- D022 TaNi3 (I4/mmm): RPBE lattice constant a 3.6647 Å, lattice constant c 7.5526 Å [lab value: a = 3.627, c = 7.455 Å (diffraction)]
- near-interfacial H_i defect in an a-SiO2/a-InGaZnO4 stack, host a-InGaZnO4, depth from interface 1: 1.0 Å, bonded neighbors: 1 O at q = +1, 2 Ga at q = -1: HSE06 (remark: one site in one model; a metastable level; the glass itself may hold the carrier; this method missed its lab check; includes rebonding) vertical level above valence band of amorphous InGaZnO4 (charge 0 to -1) 3.48 eV, relaxation energy after the vertical transition (charge 0 to -1) 1.80 eV, vertical level above valence band of amorphous InGaZnO4 (charge -1 to 0) 0.14 eV, relaxation energy after the vertical transition (charge -1 to 0) 1.54 eV, mass-weighted displacement ΔQ between the charge states (0/-1) 10.0 amu^½ Å
- amorphous HfO2 with 6.7 OH per nm², carrying the product of O-H* + RuCp2 → O-Ru(C5H5)* + CpH, reaction Ru(C5H5)* + H2 → RuH* + CpH, 1.19 nm² supercell: r2SCAN+rVV10 (remark: a structure isn't fully relaxed; one patch of a glass that a learned potential made; the reference surface relaxed to a lower form) length of the new Ru-H bond in the product 1.55 Å
- gaseous Mo(C2H4)(CO), name: carbonyl(ethylene)molybdenum: r2SCAN-D4//ωB97X-D3(BJ) (remark: a ground state's spin is unsure) electronic energy of the singlet relative to the quintet 0.18 eV, electronic energy of the triplet relative to the quintet 0.23 eV
- amorphous indium zinc oxide with an atomic In:Zn ratio of 5:1, O atom (bonded to 3 In; 3.62 Å from the defect) at interstitial H (charge -1; as a hydroxyl; nearest metals Zn at 2.4 Å, Zn at 2.5 Å, In at 2.7 Å, In at 2.7 Å and In at 3.5 Å): r²SCAN (remark: not checked against measurements; a learned potential made the glass; it may ionize in a larger cell; metals trap two of the electrons, and in HSE06 such forms are almost never as stable as charge +1; includes a lasting rearrangement of the glass; without the cell's charged background, about 0.2 eV higher per unit of positive charge; with the core hole its sign may differ) initial-state O 1s binding-energy shift (relative to its element's mean in the defect-free film) -0.51 eV, initial-state O 1s binding-energy shift (relative to the same atom without the defect) -0.21 eV
- ferroelectric o-phase (Pca21) Hf0.5Zr0.5O2 (111) layer between two grounded Mo-terminated MoN (0001) contacts, 6 cation planes thick, ordered alloy, NiAs-type MoN strained to fit the film, abrupt single-domain model, polarization counted from cubic fluorite, at the interface that the polarization points away from: r2SCAN+rVV10 (remark: not checked against measurements; the electrode is strained by up to 5.4%) areal density of contacts from the film's Hf to the electrode's Mo 15.5 per nm², shortest length of contacts from the film's Hf to the electrode's Mo 2.99 Å, mean length of contacts from the film's Hf to the electrode's Mo 3.39 Å
- Ir(111) surface, no adsorbates or surface termination groups, reaction ZnEt* → Zn* + Et* (further dissociation; following ZnEt2 → ZnEt* + Et*; the grafted Zn is bonded to three Ir of the surface), 1.02 nm² surface cell: rev-vdW-DF2//r2SCAN+rVV10 (remark: not checked against measurements) reaction energy 0.09 eV
- F in an interstitial site at the (110) twin boundary of MnP-structured NiSi, area per solute atom of 0.68 nm²: r²SCAN (remark: not checked against measurements; the fracture surfaces are metastable) Rice-Wang change in the work of separation per solute atom (negative if embrittling) (solute at its most stable site on either fracture surface) -4.06 eV, change in the work of separation per area (solute at its most stable site on either fracture surface) -0.96 J/m², free-surface segregation energy from an interstitial site in bulk NiSi (negative if bound) (solute at its most stable site on either fracture surface) -4.91 eV
- α-GeTe (R3m), Sb substitutional on Ge (Sb(Ge)): r2SCAN+rVV10 with HSE06 band edges (remark: a further charge may be stable; this method missed its lab check) highest stable charge 1 e, lowest stable charge 0.00 e
- amorphous Al2O3 with 7.2 OH per nm², reaction Mo(MeCp)(CO)2(NO) → Mo(MeCp)(CO)(NO)* + CO (Mo(MeCp)(CO)2(NO) = dicarbonyl(methylcyclopentadienyl)(nitrosyl)molybdenum) at a full inhibitor layer of (dimethylamino)trimethylsilane (bound by SiMe3(NMe2) + H* → SiC3H9* + C2H7N; 2.7 per nm²), less one molecule per cell,, 1.11 nm² cell, gas at 10 Pa: transition-state theory on HSE06-D3(BJ)//r2SCAN+rVV10 (remark: not checked against measurements; from a constrained structure, not a true saddle; one patch of a glass that a learned potential made; the slab has a lower form; the true top may be higher; with estimated vibrations) Arrhenius activation energy of the reaction from the adsorbed state (250 °C) 0.90 eV, log10 of the rate constant of the reaction from the adsorbed state in s⁻¹ (250 °C) 4.4, log10 of the reverse rate constant in s⁻¹ (250 °C) 5.4, log10 of the reaction probability per collision (250 °C) -6.8
- isolated H⁰–La⁰ atom pair, lowest electronic state found, relative to the separated-atom limit: scalar-relativistic MP2 (remark: not checked against measurements) interaction energy (0.8 Å apart) 34.19 eV, interaction energy (0.9 Å apart) 21.18 eV, interaction energy (1 Å apart) 12.97 eV, interaction energy (1.1 Å apart) 7.679 eV, interaction energy (1.2 Å apart) 4.178 eV, interaction energy (1.3 Å apart) 1.802 eV
- gas-phase dissociation Al(vinyl)Cl⁻ → Al(vinyl) + Cl⁻: ωB97M-V//ωB97X-D3(BJ) (remark: not checked against measurements) dissociation energy at 0 K 1.62 eV